Computed values

CoBr2 in P-3m1 was studied in HSEsol, where its Co spin moment equals 2.65 μB. In experiments on it, the ordered moment is 2.86 μB (for Co, 4.2 K).

CoSb2O6 in P42/mnm was studied in PBEsol, where its Co spin moment equals 2.45 μB. Experiment gives it an ordered moment of 3.3 μB (powder, for Co, neutron diffraction).

Within HSEsol, Heusler Co2MnSn is found to have a Co spin moment of 1.68 μB and a Mn spin moment of 3.96 μB. In experiments on it, the ordered moment is 0.75 μB (L2_1, for Co) and the ordered moment is 4 μB (L2_1, for Mn).

Heusler Co2MnSi in Fm-3m was studied in r2SCAN+D3, where its Co spin moment equals 1.09 μB and its Mn spin moment equals 3.06 μB. As measured, it has an ordered moment of 0.75 μB (Heusler, for Co) and an ordered moment of 3.57 μB (Heusler, for Mn).